DFT results

Within DFT-PBEsol, Pb$_{2}$YNbO$_{6}$ [Fm-3m] (remark: without LO-TO splitting) is found to have a highest zone-center phonon of 838 cm-1.
Zr2VW3 [Cmmm] was studied in SevenNet-0 (machine-learned potential) (remark: without LO-TO splitting), where its highest zone-center phonon equals 296 cm-1.
In the lab, Ag2O (Pn-3m) shows a highest zone-centre phonon of 540 cm⁻¹ (powder, 300 K, far-infrared absorption). Within DFT-PBE, cuprite-type Ag$_{2}$O (remark: without LO-TO splitting) is found to have a highest zone-center phonon of 514 cm-1.
When unstrained KNbO3 (cubic, Pm-3m) is measured, the highest zone-centre phonon is 826 cm⁻¹ (710 K, LO3 mode, IR reflectance). Within PET-MAD-S 1.6+D3(BJ) (machine-learned potential), cubic KNbO$_{3}$ (biaxial ε$_{∥}$ = +3%, (001) plane) (remark: without LO-TO splitting) is found to have a highest zone-center phonon of 460 cm-1.
CoAl$_{2}$ [P-3m1] was studied in EAM (force field) (remark: without LO-TO splitting), where its highest zone-center phonon equals 341 cm-1.
In experiments on unstrained SiO2 (P3221), the highest zone-centre phonon is 1157 cm⁻¹ (1.5 K, infrared reflectivity fit). Within BKS (force field), α-quartz SiO2 [P3121] (-1% biaxial strain in the (0001) plane) (remark: without LO-TO splitting) is found to have a highest zone-center phonon of 1229 cm-1.
Within PET-OMat-S (machine-learned potential), TaNb$_{3}$As$_{2}$P$_{2}$ [Cm] (remark: without LO-TO splitting) is found to have a highest zone-center phonon of 388 cm-1.
In experiments on unstrained Si (diamond, Fd-3m), the highest zone-centre phonon is 520.2 cm⁻¹ (single crystal, 298 K, Raman scattering). Within PET-OMat-S (machine-learned potential), open-framework Si (Si24) (biaxial ε$_{∥}$ = -0.75%, (001) plane) (remark: without LO-TO splitting) is found to have a highest zone-center phonon of 520 cm-1.
Within Tersoff (force field), ordered Ge$_{0.125}$Si$_{0.875}$ [P-43m] (remark: without LO-TO splitting) is found to have a highest zone-center phonon of 527 cm-1.
Within MACE-MPA-0 (machine-learned potential), MgCd$_{2}$ZnSe$_{4}$ [Pm] (remark: without LO-TO splitting) is found to have a highest zone-center phonon of 250 cm-1.
Al$_{2}$NP [P3m1] was studied in PET-OMat-S (machine-learned potential) (remark: without LO-TO splitting), where its highest zone-center phonon equals 737 cm-1.
In the lab, Ge0.25Si0.75 (diamond-type random alloy, Fd-3m) shows a highest zone-centre phonon of 502 cm⁻¹ (film, 300 K, Raman scattering). ordered Ge$_{0.25}$Si$_{0.75}$ [R3m] (+2.4% (0001) biaxial strain, out-of-plane dimension fixed) was studied in GFN1-xTB (tight binding) (remark: without LO-TO splitting), where its highest zone-center phonon equals 393 cm-1.